Task: estimate the GGA-PBEsol result for trigonal ordered Ge0.75Sn0.25(10-10) [P-3m1, no. 164] (H-terminated 3.6 Å slab).
Answer: calculated band-gap energy 1.11 eV

Task: estimate the vdW-DF2 result for monoclinic TaReSi4(100) [C2/m, no. 12] (d_slab = 7.9 Å).
Answer: calculated band-gap energy 0.00 eV

Q: What does r²SCAN give for neutral Li at an interstitial site (Li_{i}) in trigonal YSc5N6 [P-3m1, no. 164] (36-atom supercell)?
A: The maximum displacement of a host atom from its unrelaxed position is 0.214 Å.

Q: What does r²SCAN give for 4H-SiC(10-10) [P6_3mc, no. 186] (H-terminated 10.7 Å slab)?
A: The EA is 2.24 eV.

Task: estimate the HSE06@PBE result for neutral Si on the Ge site (SiGe) (site 1 of 6) in triclinic Ge3Si4 [P1, no. 1] (28-atom supercell).
Answer: calculated max. energy gap near E_F 1.073 eV and calculated ε(lowest unoccupied) − ε(highest occupied) 1.073 eV

Task: estimate the HSE06@PBE result for tetragonal ordered Cd0.5Zn0.5Se [P-4m2, no. 115] (ε_biaxial = +3%, strain plane (001)).
Answer: calculated max. energy gap near E_F 1.697 eV and calculated ε(lowest unoccupied) − ε(highest occupied) 1.697 eV
As measured, unstrained Cd0.5Zn0.5Se (alloy, F-43m) has a band gap of 2.1 eV (experimental value quoted from Adachi's 2009 compilation).

Task: estimate the PBE+D3(BJ) result for wurtzite CuCl(11-20) (d_slab = 5.6 Å).
Answer: EA 3.35 eV

Task: estimate the GGA-PBE result for monoclinic KCrP2S7 [C2, no. 5].
Answer: maximum local spin moment 2.611 μ_B